First-principles data

| crystal | space group | functional | volume [Å³ per atom] | expt. |
|---|---|---|---|---|
| B2 LaMg | Pm-3m, #221 | PET-OMat-S (machine-learned potential) | 31.3 | volume 31.05 Å³/atom (diffraction) |